We ran r2SCAN+rVV10 on rock-salt InN [Fm-3m] and found that its cell volume per atom is 12.5 Å3/atom. Experiment gives InN (P63mc) a volume of 15.39 Å³/atom (diffraction).
When MgLu2Se4 [Fd-3m] is calculated with GGA-PBE, the cell volume per atom is 27.4 Å3/atom.